Calculated properties

Crystal, Symmetry, System, Theory, Remark, Result, observed
Cu₂ScY, No. 123, -, HSE06, -, formation energy per atom -0.3 eV per atom, -
Si, No. 206, under biaxial strain of -1.6% in the (001) plane, GFN1-xTB (tight binding), -, V/N 20 A^3/atom, unstrained Si (Ia-3): volume 18.26 Å³/atom (diffraction)
Zn₂Pb₃Se₅, No. 12, -, PBEsol, -, average distance from the Se site to its first coordination shell 2.592 Å, -
Li2CdGeS3Se, Cm, -, SevenNet-0 (machine-learned potential), -, isotropic shear modulus μ (Hill approximation) 13.77 GPa; VRH-averaged elastic modulus E 36.02 GPa; ν_H 0.308; longitudinal wave speed c_L in a polycrystal 3.801 km/s; transverse sound velocity v_t of the polycrystalline aggregate 2.002 km/s; Debye temperature Θ_D from the average sound velocity 235.7 K, -
ordered K₂Se₀.₅S₂.₅, No. 8, -, r2SCAN, -, calculated minimum direct energy gap 1.486 eV, -
Ge₇C, No. 38, under biaxial strain of -0.8% in the (001) plane, r2SCAN, -, longest C bond length in the first coordination shell 2.232 Å; strain perpendicular to the (001) plane 0.599 %, -
MgRh2NiC, P4/mmm, "-2.4% biaxial strain in the (110) plane, other dimensions held", WC, -, calculated energy gap 0.0 eV, -
ZrSn₂Se₆, No. 148, under biaxial strain of -1.2% in the (0001) plane, r2SCAN+D3(BJ), -, strain perpendicular to the (0001) plane 0.870 %, -
ordered MgS₀.₄Te₀.₆, No. 119, -, BLYP, -, V/N 30 A^3/atom, -
In₂ZnLa₃, No. 123, -, HSE06, -, density of states within about 0.2 eV of the Fermi energy 0.577 states/eV per atom; isotropic shear modulus μ (Hill approximation) 28.72 GPa; VRH-averaged elastic modulus E 72.04 GPa; elastic constant C11 72.44 GPa; elastic constant C12 35.01 GPa; elastic constant C13 38.97 GPa, -
HgSbP, No. 156, -, rVV10, -, V/N 29 A^3/atom, -
In₂Ga₂BN₅, No. 44, -, r2SCAN, without LO-TO splitting, highest phonon wavenumber at q = 0 (without LO–TO splitting) 882 cm^-1, -
Zn2Cd4SeTe5, P3m1, +3% biaxial strain in the (0001) plane, r2SCAN, -, energy difference ΔE with respect to the unstrained lattice 13.62 meV atom⁻¹; average in-plane stress (tensile positive) 2.204 GPa, -
Al₂CuAg, No. 47, -, PET-OMAD-S (machine-learned potential), -, K_0 108 GPa, -
vacancy-ordered double perovskite RuCs₂Br₆, -, -, r2SCAN+SOC, -, largest atomic spin magnetic moment 1.482 μ_B; maximum on-site orbital magnetic moment (absolute value) 0.306 μ_B, -
PbSn₂SSeTe, No. 107, -, revTPSS, -, V/N 28 A^3/atom, -